DFT results

According to r2SCAN, BaBeTiO<sub>4</sub> [Cm, #8] has a ΔH<sub>f</sub> of -3.2 eV/atom. At the rev-vdW-DF2 level, lead monoxide [I4/mmm, #139] shows a theoretical density of 6.78 g/cm^3 and a decomposition energy (negative if stable) of 47 meV/atom. As measured, PbO (litharge, tetragonal, P4/nmm) has a density of 9.334 g/cm³ (X-ray). At the r2SCAN level, CsNiO2 [Cmcm] shows a theoretical density of 4.39 g/cm^3, a decomposition energy (negative if stable) of -3 meV/atom, an atomisation energy per atom of 4.05 eV/atom and a DOS at E<sub>F</sub> of 0.26 per eV per atom. According to r²SCAN+U, Cr2O5 [C2/c] has a largest site-resolved magnetic moment of 1.74 Bohr magnetons, a μ_0M_s of 0.00 T, a Fermi-level spin polarization magnitude of 0.0 % and an E(lowest non-FM order) − E(FM) of -5.3 meV per magnetic atom. At the HSE06 level, Hg<sub>3</sub>AsSeBr [P3, #143] shows a calculated band gap of 2.3 eV. At the r2SCAN level, Li<sub>5</sub>NiO<sub>4</sub> [C2/m, #12] shows a magnetization M of 0.0 Bohr magnetons per atom. According to r²SCAN+rVV10, Rb2KHoF6 [P21/c] has a shear modulus of elasticity of 13 GPa and a Young's modulus of elasticity of 36 GPa. At the r2SCAN level, YRu [Pm-3m, #221] shows a magnetization M of 0.0 Bohr magnetons per atom. At the r²SCAN+rVV10 level, RbLuTe<sub>2</sub> [P-3m1, #164] shows a volume per atom of 36 A^3/atom. According to r2SCAN, Ti6Ni16Ge7 [Fm-3m] has a theoretical density of 8.01 g/cm^3, a decomposition energy (negative if stable) of 30 meV/atom, an atomisation energy per atom of 4.97 eV/atom and a DOS at E<sub>F</sub> of 0.59 per eV per atom. At the PBE level, U<sub>2</sub>ZrP<sub>3</sub> [I4/mmm, #139] shows a theoretical density of 8.95 g/cm^3, a decomposition energy (negative if stable) of -11 meV/atom, an atomisation energy per atom of 6.01 eV/atom and a DOS at E<sub>F</sub> of 1.15 per eV per atom. At the r²SCAN+U fit to orders level, HeCoF<sub>3</sub> [P4/mbm, #127] (transition: Néel) shows a Weiss temperature θ from a fit to spin-configuration energies of -889 K, a magnon band width W<sub>mag</sub> (fit to spin configurations) of 105 meV and a magnon velocity from energy mapping of 35.1 km/s. According to r2SCAN, LiTi4CuAs2 [I4/mcm] has a volume per atom of 15 A^3/atom. According to r²SCAN+rVV10, Rb<sub>3</sub>FeCl<sub>5</sub> [Cmcm, #63] has a theoretical density of 3.29 g/cm^3, a decomposition energy (negative if stable) of 53 meV/atom and an atomisation energy per atom of 3.44 eV/atom. At the HSE06 level, rubidium hexafluorogermanate [P-3m1, #164] shows a calculated smallest direct band-gap energy E<sub>g</sub>,dir of 8.65 eV. According to r²SCAN+rVV10, double perovskite Rb<sub>2</sub>LiYBr<sub>6</sub> has a magnetization M of 0.0 Bohr magnetons per atom. According to r2SCAN, Sc<sub>4</sub>Co<sub>7</sub>Ge<sub>6</sub> [Im-3m, #229] has a Fermi-level spin polarization magnitude of 69 %. At the r2SCAN level, La<sub>4</sub>LuS<sub>4</sub>Cl [R-3m, #166] (nonmagnetic calculation) shows a theoretical density of 6.15 g/cm^3, an atomisation energy per atom of 5.56 eV/atom and a DOS at E<sub>F</sub> of 0.49 per eV per atom. At the r2SCAN level, Na2Li4Si2O7 [C2] shows a volume per atom of 11 A^3/atom. According to r2SCAN, KLiMgCl<sub>4</sub> [I-4, #82] has an optical dielectric constant calculated with r2SCAN of 2.33. According to PBE, Mg2In5Ga [P4mm] has a shear modulus of elasticity of 7 GPa and a Young's modulus of elasticity of 21 GPa. According to r2SCAN, Rb<sub>2</sub>BaCr<sub>2</sub>O<sub>8</sub> [R-3m, #166] has a ΔH<sub>f</sub> of -2.4 eV/atom. According to r2SCAN, K2NiF4-type C2S [I4/mmm, #139] has a bulk modulus K of 172 GPa. Experiment gives Ca2SiO4 (P21/c) a bulk modulus of 103 GPa (powder). According to r2SCAN, Mn<sub>2</sub>CoNi [P4/mmm, #123] has an atomisation energy per atom of 4.21 eV/atom and a DOS at E<sub>F</sub> of 0.34 per eV per atom. At the PBEsol+DMFT at 600 K with a fixed double counting, paramagnetic level, MnFeBeB [Pmc2<sub>1</sub>, #26] (double counting: fixed, kelvin: 600) shows a gap in the paramagnetic DMFT spectral function of 0.0 eV, a largest long-time local moment (z component, paramagnetic DMFT) of 1.8 Bohr magnetons and a largest single-axis instantaneous local moment from dynamical mean-field theory of 2.50 Bohr magnetons. At the PBE level, CsAuSe [Cmcm, #63] shows a volume per atom of 39 A^3/atom. Measurements on it find a volume of 35.34 Å³/atom (diffraction). At the scattering in proportion to the density of states in r²SCAN with spin-orbit coupling level, AgHgAsTe<sub>3</sub> [Cc, #9] (temperature: 300, doping: 20) shows a S (n-type, 10²⁰ cm⁻³, 300 K, τ ∝ 1/DOS) of -46 uV/K and a thermopower at p = 10²⁰ cm⁻³ and T = 300 K with a scattering rate proportional to the density of states of 26 uV/K. According to r2SCAN, FeScF<sub>6</sub> [R-3, #148] has a volume per atom of 14 A^3/atom. At the TASK level, LiRhSiO4 [Imma] shows a calculated band gap of 2.2 eV. At the PBE0 level, ScAl(OH)<sub>6</sub> [R-3, #148] shows a calculated band gap of 8.0 eV. At the r²SCANh level, RbHg<sub>2</sub>F<sub>6</sub> [P4/m, #83] shows a magnetization M of 0.0 Bohr magnetons per atom. According to a learned potential, on a structure that the potential relaxed and DFT didn't, Fe5B [Cmcm] has a MLIP-relaxed volume (no DFT relaxation) of 10.43 A^3/atom, a ΔE<sub>f</sub> with both energy and relaxation from an ML potential instead of DFT of -0.074 eV/atom and a MLP-predicted formation energy with respect to competing phases for a structure relaxed by the MLP only, without DFT of 42 meV/atom.